Calculated properties

formula, space group, system, functional, volume [Å³ per atom], measured
BaNdCr2O6, P4/mmm, -, PBE, 11.8, -
UBC, Cmcm, no spin, r2SCAN, 11.8, -
CsNb2Cl7, Fdd2, -, r2SCAN+rVV10, 26.1, -
K4ZnAs2, R-3m, -, HSE06, 37.1, "volume = 36.67 Å³/atom (293 K, diffraction)"
Li2SrAg2, I4/mmm, -, r2SCAN, 23.2, -
Rb2SnTe3, C2/m, -, r2SCAN, 45.6, -
Li4CrH4O, I4/m, -, r2SCAN, 7.9, -
Cs3FeSe2I2, Immm, -, r2SCAN+rVV10, 43.5, -
Ba5Zn2Th2O11, I4/mmm, -, r2SCAN, 16.9, -
NaVO2, I4_1/amd, -, r2SCAN+U, 10.4, -
C14 FeBe2, P6_3/mmc, -, r2SCAN, 8.6, volume = 8.84 Å³/atom (diffraction)
TmPt3B, P4mm, -, PBE, 15.8, -
Lu3BiO6, R-3, -, r2SCAN, 14.8, -
SrNbF6, Fm-3m, -, r2SCAN, 21.3, -
Sr2Ge, Fm-3m, -, r2SCAN+rVV10, 36.8, Sr2Ge (Pnma): volume = 33.67 Å³/atom (diffraction)
AgInGeS4, I-4, -, r2SCAN+rVV10, 22.9, -
vanadium(IV) oxide, Pnma, -, PBE, 13.2, volume = 11.21 Å³/atom (diffraction)
Lu3Co2Ir5B2, Cm, -, r2SCAN, 14.8, -
Zr2Mn3Fe, P63/mmc, -, r2SCAN, 16.1, -
Hf3Ta2N3, I4/mmm, -, PBE, 13.6, -
Dy2CuGe4O12, P-1, -, r2SCAN, 13.2, volume = 13.24 Å³/atom (diffraction)
BaSr2BN3, P4/mmm, -, r2SCAN, 19.1, -
cubic antiperovskite K3OI, -, -, PBE, 31.1, volume = 29.49 Å³/atom (diffraction)
cesium tetrafluoroaurate(III), Immm, -, HSE06, 20.5, -
Tl2Ag3InTe4, P-3m1, -, r2SCAN+rVV10, 30.2, -
AlSi4C4N, R3m, -, HSEsol, 10.2, -
KLiMgSn, F-43m, -, r2SCAN, 24.8, -
Na2SnSe2, P-3m1, -, r2SCAN+rVV10, 26.2, -
Cs3GdCl6, P-31c, -, PBE, 45.2, -
ZrPdAl, P-62m, -, r2SCAN, 17.7, -
Tl2CuNiCl6, Cmmm, -, r2SCAN, 22.9, -
LaNi8BeSi4, I4/mcm, -, r2SCAN, 12.1, -